At the r2SCAN level, the (110) surface of monoclinic ZrO2 (P21/c) (3.6 Å film) shows a computed smallest direct gap of 4.293 eV. Measurements on bulk ZrO2 (monoclinic, P21/c) find a smallest direct gap of 5.3 eV (electron energy loss spectroscopy).